Computed values

| crystal | space group | observed | functional | cell volume per atom [Å³ per atom] |
|---|---|---|---|---|
| zirconium iodide ZrI3 | P6_3/mcm | volume 37.78 Å³/atom (diffraction) | r2SCAN+D4 | 39.2 |
| rhodium sulfide Rh3S8 | R-3 | - | r2SCAN | 16.7 |
| lanthanum nickel oxide LaNiO3 | R-3c | volume 11.25 Å³/atom (diffraction) | r2SCAN | 11.3 |
| Sr(OH)F | Pmn2_1 | - | r2SCAN | 14.6 |
| Rh-In-Sn compound Rh2InSn2 | P-3m1 | - | r2SCAN | 19.4 |
| Li2Hg3PbBi4 | P4/mmm | - | r2SCAN+rVV10 | 26.5 |
| barium silver germanide BaAg2Ge2 | I4/mmm | volume 22.42 Å³/atom (diffraction) | PBEsol | 22.1 |
| Li2Si5O11 | C2 | - | r2SCAN+rVV10 | 13.5 |
| Li4P2S6 | P-31m | Li4P2S6 (P321): volume 17.53 Å³/atom (298 K, diffraction) | HSE06 | 17.5 |
| ScMg6AlB4 | P-6m2 | - | PBEsol | 15.4 |
| thallium bismuth sulfide TlBiS2 | I4_1/amd | TlBiS2 (R-3m): volume 26.59 Å³/atom (295 K, diffraction) | r2SCAN+rVV10 | 26.0 |
| K2Ta2WO9 | P31m | - | r2SCAN | 13.3 |
| Ga(NH3)H3 | P-3 | - | HSE06+D3 | 12.5 |
| LiNiSb | P-43m | - | r2SCAN | 17.1 |
| B19 MoRh | Pmma | - | r2SCAN | 14.5 |
| Na2As2SeS3 | P1 | - | r2SCAN | 24.4 |
| Mg2In3Te5 | Immm | - | r2SCAN+rVV10 | 28.4 |
| CsLi(N3)2 | P2_1/m | - | r2SCAN+rVV10 | 17.9 |
| Rh3Te4 | C2/m | - | r2SCAN+rVV10 | 22.5 |
| LuOI | P4/nmm | volume 22.80 Å³/atom (293 K, diffraction) | vdW-DF3-opt2 | 22.5 |
| calcium antimonide CaSb2 | P2_1/m | - | r2SCAN+rVV10 | 28.5 |
| ScCuSn | F-43m | - | r2SCAN | 19.8 |
| cesium thallium tungsten oxide CsTlWO4 | C2/c | - | r2SCAN | 22.8 |
| LiScPt | F-43m | - | PBE | 20.0 |